DFT results

| crystal | space group | system | functional | remark | result | measured |
|---|---|---|---|---|---|---|
| SiO2 | P6222 | +1.2% biaxial strain in the (0001) plane | HSE06@PBE | - | theoretical band gap Eg 7.43 eV | unstrained SiO2 (amorphous): band gap 9.1 eV |
| AlSb (aluminum antimonide) | P4/mmm | - | GGA-PBEsol | without LO-TO splitting | highest-frequency Γ mode without LO–TO splitting 162 cm⁻¹ | AlSb (F-43m): highest zone-centre phonon 319 cm⁻¹ (infrared reststrahlen reflectivity) |
| GaAlN2 | Pmn21 | - | GW (G0W0 from PBEsol) | - | theoretical band gap Eg 4.12 eV | - |
| BaSnO2S | P4mm | - | revPBE | doubtful | DOS near EF (about ±0.2 eV) 0.042 states/eV per atom | - |